Calculated properties

Compound	Space group	Case	Method	Remark	Result	measured
ordered Ba$_{0.5}$Ca$_{0.5}$	R$\bar{3}$m, No. 166	-	r²SCAN+SOC	-	mean density of states in a window of roughly ±0.4 eV centred on E$_{F}$ 1.400 states/eV per atom	-
CaPd$_{2}$Sn	Pmmn, No. 59	Pd$_{\mathrm{Sn}}^{0}$ center, 32 atoms/cell	optB88-vdW	-	mean density of states in a window of roughly ±0.4 eV centred on E$_{F}$ 0.421 states/eV per atom	-
Fe$_{7}$Ni	P4/mmm, No. 123	Cu$_{\mathrm{Ni}}$ center, 1 out of 4	PBEsol	doubtful	mean density of states in a window of roughly ±0.4 eV centred on E$_{F}$ 1.275 states/eV per atom; spin polarization near E$_{F}$ 8.47 %; net spin magnetic moment per cell 26.61 Bohr magnetons; largest on-site spin moment 1.833 Bohr magnetons	-
ScNi$_{2}$P$_{2}$	P$\bar{3}$m1, No. 164	Nb$_{\mathrm{Sc}}$ center, 1 out of 6	optPBE-vdW	-	mean density of states in a window of roughly ±0.4 eV centred on E$_{F}$ 0.690 states/eV per atom	-
WAs2	C2/m	-	HSE12	-	mean density of states in a window of roughly ±0.4 eV centred on E$_{F}$ 0.253 states/eV per atom	-
Sc4Cu2GaAl	R-3m	-	r2SCAN	-	mean density of states in a window of roughly ±0.4 eV centred on E$_{F}$ 0.631 states/eV per atom	-
Pt$_{5}$Ag$_{3}$	C2/m, No. 12	Cu$_{\mathrm{Ag}}$ center (site 1 of 2), 1 out of 9	rev-vdW-DF2	-	mean density of states in a window of roughly ±0.4 eV centred on E$_{F}$ 0.946 states/eV per atom	-
ordered Sn$_{0.5}$Ge$_{0.5}$In$_{2}$Se$_{4}$	R3m, No. 160	-	optB88-vdW	-	mean density of states in a window of roughly ±0.4 eV centred on E$_{F}$ 0.261 states/eV per atom	-
SrCaAg	I4mm, No. 107	V$_{\mathrm{Sr}}^{0}$ center, 27 atoms/cell	PBEsol	-	mean density of states in a window of roughly ±0.4 eV centred on E$_{F}$ 0.862 states/eV per atom	-
CaMgPt$_{2}$Al$_{2}$	P$\bar{3}$m1, No. 164	-	WC	doubtful	mean density of states in a window of roughly ±0.4 eV centred on E$_{F}$ 0.380 states/eV per atom	-
Pt$_{2}$GaSi	P2$_{1}$/m, No. 11	Ga$_{\mathrm{Si}}^{0}$ center, 32 atoms/cell	r²SCAN+SOC	-	mean density of states in a window of roughly ±0.4 eV centred on E$_{F}$ 0.223 states/eV per atom	-
TaB$_{2}$	P$\bar{3}$m1, No. 164	Rh$_{\mathrm{Ta}}$ center, 1 out of 18	HSE06	-	mean density of states in a window of roughly ±0.4 eV centred on E$_{F}$ 0.225 states/eV per atom	-
HfZr$_{2}$Pd	P4/mmm, No. 123	-	r²SCAN+SOC	-	mean density of states in a window of roughly ±0.4 eV centred on E$_{F}$ 0.908 states/eV per atom	-
IrNi$_{7}$	Fm$\bar{3}$m, No. 225	-	HISS	-	mean density of states in a window of roughly ±0.4 eV centred on E$_{F}$ 0.298 states/eV per atom; spin polarization near E$_{F}$ -37.23 %; largest on-site spin moment 1.093 Bohr magnetons	-
Pd$_{2}$AuIn	P4/mmm, No. 123	-	HSE06	-	mean density of states in a window of roughly ±0.4 eV centred on E$_{F}$ 0.169 states/eV per atom	-
PdSn$_{2}$	Fm$\bar{3}$m, No. 225	V$_{\mathrm{Pd}}^{0}$ center, 24 atoms/cell	PBEsol	doubtful	mean density of states in a window of roughly ±0.4 eV centred on E$_{F}$ 0.397 states/eV per atom	-
La2ZnGe	Fm-3m	neutral La vacancy, 32-atom cell	HSE06	doubtful: the average over energy may be far from the value at the Fermi level itself, and can even change the other way	mean density of states in a window of roughly ±0.4 eV centred on E$_{F}$ 0.519 states/eV per atom	-
Heusler MnCo$_{2}$Ge	-	-	vdW-DF2	-	mean density of states in a window of roughly ±0.4 eV centred on E$_{F}$ 0.408 states/eV per atom; spin polarization near E$_{F}$ 61.28 %; largest on-site spin moment 2.955 Bohr magnetons	ordered moment 3.25 μB (for Mn, XMCD)
BaOsFeO$_{6}$	P312, No. 149	O$_{\mathrm{i}}^{0}$ center, 27 atoms/cell	r²SCAN+rVV10	-	mean density of states in a window of roughly ±0.4 eV centred on E$_{F}$ 0.321 states/eV per atom; spin polarization near E$_{F}$ -44.17 %; net spin magnetic moment per cell 7.979 Bohr magnetons; largest on-site spin moment 1.550 Bohr magnetons	-
In$_{2}$Ga$_{6}$N$_{7}$Sb	Pm, No. 6	-	AM05	-	mean density of states in a window of roughly ±0.4 eV centred on E$_{F}$ 0.101 states/eV per atom	-
Mg$_{7}$In$_{2}$Ga	P3m1, No. 156	-	SOGGA	-	mean density of states in a window of roughly ±0.4 eV centred on E$_{F}$ 0.344 states/eV per atom	-
Pd4NiAl5	P4/mmm	-	PBEsol	-	mean density of states in a window of roughly ±0.4 eV centred on E$_{F}$ 0.345 states/eV per atom	-
Ge$_{2}$BiInTe$_{5}$	P3m1, No. 156	-	HSE06	-	mean density of states in a window of roughly ±0.4 eV centred on E$_{F}$ 0.244 states/eV per atom	-
SrAu2In	R-3m	Ge substituting for In, 1 in 8	HSE06	-	mean density of states in a window of roughly ±0.4 eV centred on E$_{F}$ 0.393 states/eV per atom	-